First-principles data

With r²SCAN, we obtain for Sr2ZrPt3Sb4 (strontium zirconium platinum antimonide) (space group #115) (+2.4% biaxial strain in the (001) plane) a cell volume per atom of 24.8 Å³ per atom. With HSE06, we obtain for ordered Ta0.5Nb0.5N (space group #51) a cell volume per atom of 10.5 Å³ per atom. Calculations on intermetallic Hf2MnPt9 (space group #123) with r²SCAN yield an incompressibility of 240 GPa. With SevenNet-l3i5 (machine-learned potential), we obtain for Cs2InH5 (cesium indium hydride) (space group #123) (remark: without LO-TO splitting) a highest Γ-point phonon frequency of 1291 cm^-1. Calculations on NaNbSe2 (sodium niobium selenide) (space group #187) (on the lattice of NaNbS2) with HISS+SOC yield a calculated minimum direct band gap of 1.889 eV. Calculations on BeHgPbSe4 (beryllium mercury lead selenide) (space group #82) with PET-OMAD-S (machine-learned potential) yield a C44 of 27.47 GPa, a ν (Hill average) of 0.295, a longitudinal wave velocity of the polycrystalline aggregate of 2.886 km s⁻¹, a transverse wave speed c_T in a polycrystalline solid of 1.555 km s⁻¹ and a Debye temperature Θ_D from the average sound velocity of 174.6 K. Calculations on CuAg5 (space group Cmmm) with r²SCAN yield a maximum distance from Cu to its first-shell neighbors of 2.857 Å. Calculations on C6H11NO2 (space group P-1) (+0.5% uniaxial strain along [010]) with HSE06+D3(BJ) (remark: doubtful: a label or description may not fit the structure that was computed) yield a calculated minimum direct band gap of 6.611 eV and an orientationally averaged effective hole mass (harmonic average) of 3.583 m₀. Calculations on C10H10O4S2 (space group #2) with r²SCAN+D3(BJ) yield an orientationally averaged effective hole mass (harmonic average) of 1.523 m₀. With PBEsol, we obtain for Fe2Pt2PdNi2 (space group C2/m) (-0.5% uniaxial strain along [001]) a magnetic moment per atom of 1.15 Bohr magnetons per atom. Calculations on NaTiSe4 (space group P21/c) (+2% biaxial strain in the (010) plane) with PET-MAD-S 1.6 (machine-learned potential) yield an energy difference ΔE with respect to the unstrained lattice of 3.290 meV/atom and an avg. in-plane stress (+ = tension) of 1.065 GPa. Calculations on Cd3MgSeTe3 (space group #156) with HSE06 yield a formation enthalpy of -0.73 eV atom⁻¹. With SOGGA, we obtain for Pb2Zn3Se3Te2 (space group R3m) (at 1 GPa) an orientationally averaged effective hole mass (harmonic average) of 0.416 m₀. With sX-LDA, we obtain for Na3VTe4 (space group R3m) (at 3 GPa) a calculated band gap E_g of 0.62 eV. With HSE06, we obtain for Hf2Zr4MnSn2 (space group Amm2) a formation enthalpy of -0.17 eV atom⁻¹. Calculations on RbKZnTe (rubidium potassium zinc telluride) (space group #216) with AM05+U yield an arithmetic mean of the Voigt and Reuss shear moduli of 8.03 GPa, a VRH-averaged elastic modulus E of 19.98 GPa, a C11 of 20.41 GPa, a C12 of 9.35 GPa and a C44 of 10.31 GPa. As measured, LiCrS2 (P-3m1) has a volume of 15.57 Å³/atom (diffraction). With PBEsol, we obtain for LiCrS2 (lithium chromium sulfide) (space group #12) a cell volume per atom of 15.0 Å³ per atom. With r²SCAN, we obtain for LaCrN2 (lanthanum chromium nitride) (space group #152) a calculated band gap E_g of 0.00 eV. Calculations on Ga2Al4P3Sb3 (space group P-4m2) with r²SCAN yield a formation enthalpy of -0.38 eV atom⁻¹. Calculations on ordered ZnSe0.5Te0.5 (space group #115) with PET-MAD-S 1.6 (machine-learned potential) yield a cell volume per atom of 25.6 Å³ per atom. Calculations on CsCdBiBr6 (cesium cadmium bismuth bromide) (space group #149) with PBEsol yield a minimum optical phonon frequency ω_min at the Γ point (imaginary modes negative) of 21.95 cm^-1, an orientationally averaged electronic relative permittivity ε_r,∞ of 3.493, a direction-averaged n(0) of 1.869 and an optical anisotropy Δn (n_e − n_o) of -0.213. Calculations on La2FeCuGe2 (lanthanum iron copper germanide) (space group #187) with PET-OMat-S (machine-learned potential) yield a minimum optical phonon frequency ω_min at the Γ point (imaginary modes negative) of 78.29 cm^-1. With GFN1-xTB (tight binding), we obtain for Ge5Si3C6 (space group Cm) (-2% biaxial strain in the (001) plane) a calculated band gap E_g of 0.00 eV. With r²SCAN, we obtain for intermetallic Nb7Ru (space group #139) a lattice parameter along the a axis of 4.598 Å, a c-axis lattice parameter of 13.10 Å, a density of 9.006 g/cm³ and a mean distance to the closest neighbouring atom of 2.807 Å.